When the AgHg2InSe4(2 0 -1) surface (space group Cm) is calculated with r²SCAN+rVV10, the surface energy γ is 0.31 J/m^2. We ran r2SCAN on a dilute Se solute in Hf2InN (space group P63/mmc) and found that its ΔH_sol(Se on N site) is 0.25 eV, its E_sol(Se_N) at the solubility limit is 2.65 eV and its ΔV per Se-for-N substitution is 17.9 Å³. When HfGeTe4 (space group Cmc21) is calculated with HSE06, the computed band gap is 0.70 eV. As measured, it has a band gap of 0.6 eV (UV-vis-NIR absorption). We ran r²SCAN+rVV10 on Nd3S2Br5 (space group Pnma) (remark: 4f moments left out) and found that its net magnetic moment μ is 0.00 μB/atom. When the Na7Sr8Mn8TlH48(2 -1 0) surface (space group Imm2) is calculated with r2SCAN (remark: perhaps lowered by a distortion), the surface energy γ is 0.44 J/m^2. We ran r2SCAN on the AgCuHgSiSe4(1 0 1) surface (space group I-4) and found that its surface energy γ is 0.30 J/m^2. When the Ca3Fe2O7(1 0 0) surface (space group Cmc2_1) is calculated with r2SCAN, the non-dissociative H2 adsorption energy with the r2SCAN functional is -0.09 eV. When Ba3Ta2O8 (space group R-3m) is calculated with r2SCAN, the computed band gap is 5.22 eV. When the CaMg2Bi2(10-11) surface (space group P-3m1) is calculated with r2SCAN, the ionization potential (IP) is 3.95 eV. When the (112) surface of Ta4NbGe3 (space group I4/mcm) is calculated with r2SCAN, the E_vac − EF is 3.90 eV. When Ag2MgSiS4 (space group I-42m) is calculated with evGW0, the computed band gap is 3.18 eV. We ran r2SCAN on La3PdCu3 (space group Cmcm) and found that its formation energy from the elements is -0.32 eV per atom.